- monoclinic Co5Pd2 (C2/m): GGA-PBEsol volume 11.8 Å³ per atom
- Hf2ZrCoNi2Al3 (Amm2): SevenNet-0 (machine-learned potential) volume 15.7 Å³ per atom
- monoclinic ordered In0.25Al0.75P0.5As0.5 (Cm): r2SCAN+D3(BJ) volume 22.6 Å³ per atom
- tetragonal Mn5FeCo4 (P4/mmm): PET-OMat-S (machine-learned potential) volume 11.4 Å³ per atom
- rhombohedral LaY3Zn3Ga (R3m): r²SCAN volume 23.7 Å³ per atom
- orthorhombic Hf4TiC2N3 (Immm): GGA-PBEsol volume 11.4 Å³ per atom
- tetragonal LaScV2O8 (I-4m2): PBEsol+U volume 13.3 Å³ per atom
- orthorhombic Sr3AsBi (Pmmn): PET-MAD-S 1.6 (machine-learned potential) volume 36.5 Å³ per atom
- Cs3NaS2 (P-4m2): LDA volume 37.0 Å³ per atom
- CrIr2Pd (R-3m): SevenNet-l3i5 (machine-learned potential) volume 14.2 Å³ per atom
- monoclinic Fe5Co2Ni5 (C2/m): EAM (force field) volume 11.3 Å³ per atom
- tetragonal Ti6VCrMn8 (I4/mmm): r²SCAN volume 12.5 Å³ per atom
- MnO (P42/mmc): GGA-PBEsol volume 10.8 Å³ per atom; vs experiment: MnO (Fm-3m): volume = 11.02 Å³/atom (diffraction)
- orthorhombic V2Pt (Fmmm): GGA-PBEsol (remark: doubtful: it relaxed to a cell whose proportions differ from the given one's by over 8%) volume 13.7 Å³ per atom
- tetragonal ZnCuS2 (P-4m2): LDA volume 17.8 Å³ per atom
- Tl2MnBr2Cl4 (I4/mmm): GGA-PBEsol volume 25.6 Å³ per atom
- monoclinic Ca2ZrSnN4 (P2/m): GAM volume 13.7 Å³ per atom
- monoclinic ordered PdSi0.5Ge0.5Se3 (Cm): r2SCAN+rVV10 volume 24.2 Å³ per atom
- orthorhombic BaPd5Ga2 (Immm): PET-OMat-S (machine-learned potential) volume 19.1 Å³ per atom
- orthorhombic KNi2TeSe (Cmcm): GGA-PBEsol volume 21.1 Å³ per atom
- rhombohedral AgBr3 (R-3m): HSE volume 32.7 Å³ per atom
- CuSnSb (F-43m): r²SCAN volume 23.0 Å³ per atom
- tetragonal Si4CSn2Ge (P-4m2): r²SCAN volume 20.7 Å³ per atom
- ScTi7Mo2Al6 (C2): PET-OMAD-S (machine-learned potential) volume 15.9 Å³ per atom
- hexagonal ZrCuSn (P-6m2): GGA-PBEsol volume 18.4 Å³ per atom
- monoclinic La2NiPdZn (Cm): MACE-MPA-0 (machine-learned potential) volume 22.1 Å³ per atom
- tetragonal Cs2IrCl4Br2 (I4/mmm): CHGNet 0.3.0 (machine-learned potential) volume 34.2 Å³ per atom
- tetragonal Ba2Ti2O5 (P4/mmm): GGA-PBEsol volume 14.0 Å³ per atom
- BaV2CoO8 (P-3): SevenNet-0 (machine-learned potential) (remark: doubtful: it relaxed to a cell whose proportions differ from the given one's by over 8%) volume 14.5 Å³ per atom
- orthorhombic K2AgVSe4 (Fddd): r²SCAN volume 29.1 Å³ per atom; vs experiment: volume = 28.67 Å³/atom (diffraction)
- cubic CsNa2Bi (Fm-3m): LDA volume 31.8 Å³ per atom
- monoclinic BiSb3V4O16 (P2): GGA-PBEsol volume 12.9 Å³ per atom